Within revPBE+D3(BJ), a freestanding sheet of Ga3Te2Se (C2/m) (2 layers) is found to have a calculated band gap of 1.4 eV. In the lab, Ga3Te2Se (alloy, C2/m) shows a band gap of 1.78 eV (nanostructure, room-temperature photoluminescence).

The (010) surface of ZrGeO4 (Cmmm) (10.0 Å film) was studied in r2SCAN, where its calculated band gap equals 1.2 eV.

The (110) surface of rocksalt LiCl (Fm-3m) (3.6 Å film) was studied in PBEsol, where its calculated band gap equals 5.3 eV. In experiments on bulk LiCl (Fm-3m), the band gap is 9.4 eV.

Within r2SCAN, SnIn6 (C2/m) is found to have a calculated band gap of 0.0 eV.

Within PBEsol, SnCdSc (P-62m) is found to have a calculated band gap of 0.0 eV.

The (001) surface of HfZrO4 (P21/c) (5.3 Å film) was studied in HSE06@PBE, where its calculated band gap equals 5.4 eV.

Within r2SCAN, ZrO2 (P4_2/nmc) is found to have a calculated band gap of 4.6 eV. In the lab, it shows a band gap of 5.8 eV (tetragonal).

Bi2Sb2Se3Te3 (Pm) was studied in HSE06@PBE, where its calculated band gap equals 0.3 eV.

Within r2SCANh+D4, the (100) surface of alpha-CdSO4 (Pmn2_1) (9.8 Å film) is found to have a calculated band gap of 4.6 eV.

Within HSE06@PBE, a freestanding sheet of beta-GaSe (P6_3/mmc) (1 layer) is found to have a calculated band gap of 2.9 eV. When GaSe (P63/mmc) is measured, the band gap is 3.5 eV (film, doped, 1 layer, 77 K, scanning tunnelling spectroscopy).

The (010) surface of LiGaS2 (Pna21) (11.8 Å film) was studied in PBE0@PBE, where its calculated band gap equals 4.8 eV. Measurements on bulk LiGaS2 (orthorhombic Pna21) find a band gap of 4.15 eV (single crystal, optical absorption).

GeSb2Se2Te2 (R3m) was studied in HSEsol (remark: doubtful: the step to a band edge, which was taken from another method's bands, may not hold here), where its calculated band gap equals 0.3 eV.

w-BN (P6_3mc) was studied in GW (G0W0 from PBE), where its calculated band gap equals 6.7 eV. In experiments on BN (phase not stated), the band gap is 6.4 eV (300 K, indirect).

The (0001) surface of hcp Cs (8.8 Å film) was studied in PBEsol, where its calculated band gap equals 0.0 eV. When bulk Cs (phase not stated) is measured, the band gap is 0 eV (metallic, no gap).

Within LAK, Al3In2As3Sb2 (Cm) is found to have a calculated band gap of 1.5 eV.

SnGeSeTe (Pm) was studied in HSE06@PBE, where its calculated band gap equals 0.6 eV.

Within PBEsol, GaAl2PAs2 (Imm2) is found to have a calculated band gap of 1.3 eV.

Within PBE, TiSnBa2O6 (P4/mmm) is found to have a calculated band gap of 1.3 eV.

Within PBEsol, chalcopyrite AlAgSe2 is found to have a calculated band gap of 1.1 eV. When AlAgSe2 (I-42d) is measured, the band gap is 2.55 eV.

Bi2HgSr2 (Ibam) was studied in PBEsol, where its calculated band gap equals 0.0 eV.

TiBrCl (P4/nmm) was studied in TPSS, where its calculated band gap equals 1.4 eV.

Cs2SiCl6 (Fm-3m) was studied in AM05, where its calculated band gap equals 3.4 eV.

TiHfSi4 (C2/m) was studied in PBEsol, where its calculated band gap equals 0.0 eV.

Within HSE06@PBE, a sheet of Al4In2Te3Se3 is found to have a calculated band gap of 2.4 eV.